Simulation summary

When orthorhombic Ba₅In₄Te₄S₇ in Imm2 (at the r2SCAN+rVV10 geometry) is calculated with PBE0, the theoretical band-gap energy is 2.70 eV. As measured, Ba5In4Te4S7 (Imm2) has a band gap of 2.13 eV (optical absorption edge). We ran r²SCANh on orthorhombic Rb₂AgVS₄ in Fddd and found that its theoretical band-gap energy is 2.27 eV. We ran PBEsol on orthorhombic BaTm₂ZnO₅ in Pnma (remark: 4f levels left out) and found that its theoretical band-gap energy is 3.09 eV. We ran r²SCANh on cubic Co₃Al₂Si₃O₁₂ in Ia3̄d and found that its theoretical band-gap energy is 4.10 eV.